orthorhombic ThHfPt2 (Pnma), non-spin-polarized | r2SCAN meta-GGA | volume per atom 21.5 Å³/atom
ZrCuAl2 (Cmcm) | r2SCAN meta-GGA | volume per atom 16.2 Å³/atom
rhombohedral Nb2CN (R-3m) | r2SCAN meta-GGA | ρ_calc 7.94 g/cm³ | decomposition energy ΔE_d (compound minus competing phases) 58 meV per atom | cohesive energy of the solid 7.25 eV per atom | N(E_F) 0.29 per eV per atom
hexagonal PaCoAsH2 (P-6m2) | r2SCAN meta-GGA | calculated E_gap 0.00 eV
Li2MoNF5 (P1) | r2SCAN meta-GGA | enthalpy of formation -2.57 eV per atom
rhombohedral La2CdS2I4 (R-3m) | r²SCAN+rVV10 | net magnetic moment μ 0.00 μB/atom
tetragonal Lu2Au2In (P4/mbm) | r2SCAN meta-GGA | volume per atom 22.1 Å³/atom
tetragonal Cr2TiO6 (P4_2/mnm) | r²SCAN+U | ρ_calc 4.66 g/cm³ | N(E_F) 0.191 per eV per atom
orthorhombic DyMg7 (Pmmn) | DFT (PBE) | ρ_calc 2.88 g/cm³ | decomposition energy ΔE_d (compound minus competing phases) 0 meV per atom | N(E_F) 0.48 per eV per atom
SrMoO4 (I222) | r2SCAN meta-GGA | bulk elastic modulus 66 GPa; vs lab value: SrMoO4 (I41/a): bulk modulus = 73 GPa
rhombohedral calcium carbonate (CaCO3) (R3m) | r2SCAN meta-GGA | volume per atom 11.3 Å³/atom; vs lab value: CaCO3 (R-3c): volume = 12.29 Å³/atom (298 K, diffraction)
orthorhombic CsVF4 (Pmmn) | r²SCAN+U | average potential for lithium uptake down to 1.5 V 1.83 V | lithium storage capacity with a lower cutoff voltage of 1.5 V 309 mAh/g | ΔV/V (Li half-cell, discharged to 1.5 V) 17 %
cubic Hf8Fe4B (Fd-3m) | r2SCAN meta-GGA | volume per atom 17.6 Å³/atom
orthorhombic chromium trifluoride (CrF3) (Imma) | a study of an altermagnet's splitting in HSE06 (with r²SCAN+U's k-mesh correction) (remark: from a coarse k-mesh) | mean AM spin splitting at the HSE06 level 0.014 eV
rhombohedral CdCoF6 (R-3) | r²SCAN+U (remark: the magnetic order is undecided) | largest local moment 0.91 Bohr magnetons | magnetisation μ_0M 0.00 T | energy of the lowest non-ferromagnetic order relative to the ferromagnetic state 0.0 meV per magnetic atom
CuHfF6 (I4/mmm) | r2SCAN meta-GGA | largest local moment 0.82 Bohr magnetons | magnetisation μ_0M 0.09 T | energy of the lowest non-ferromagnetic order relative to the ferromagnetic state 0.0 meV per magnetic atom